DFT results

Experimentally, FeSi2 (Cmce) has a work function of 4.7 eV (film, ultraviolet photoelectron spectroscopy). When FeSi2(001) (P4/mmm, no. 123) (slab thickness = 5.1 Å) is calculated with PBEsol, the work function is 5.24 eV.
When the (10-10) surface of Nb2RuAl3 (P63/mmc) (13.4 Å film) is calculated with PBEsol, the work function is 4.10 eV.
We ran r2SCAN on Ag4Si(001) (P-42_1c, no. 114) (slab thickness = 8.6 Å) and found that its work function is 4.21 eV.
We ran rev-vdW-DF2 on the (11-20) surface of InAuCuBi (P3m1) (4.3 Å film) and found that its work function is 4.60 eV.
We ran HSE06 on a slab model of the (11-20) surface of ZrKTe2 (about 8 Å thick, orientation given in the ordered crystal's axes, with cesium in place of the outermost potassium) and found that its work function is 2.94 eV.
We ran r2SCAN on PtCuSb(001) (Cmce, no. 64) (slab thickness = 6.4 Å) (remark: doubtful) and found that its work function is 4.68 eV.
We ran r2SCAN+SOC on the (100) surface of Hf2PtGa2 (C2/m) (9.0 Å film) and found that its work function is 4.26 eV.
We ran HSE06 on the (11-20) surface of NiBiTe (P3m1) (4.0 Å film) (remark: doubtful) and found that its work function is 4.69 eV.
When CrMo3Nb4(110) (P4/mmm, no. 123) (slab thickness = 11.2 Å) is calculated with SOGGA, the work function is 4.52 eV.
When BiSn5Se6(010) (C2/m, no. 12) (slab thickness = 18.6 Å) is calculated with r2SCAN, the work function is 3.82 eV.
When PdRh8(100) (I4/mmm, no. 139) (slab thickness = 8.0 Å) is calculated with MVS, the work function is 4.28 eV.
We ran r2SCAN on the (100) surface of UVC2 (Pnma) (8.3 Å film) (remark: doubtful: the cell isn't fully relaxed) and found that its work function is 3.31 eV.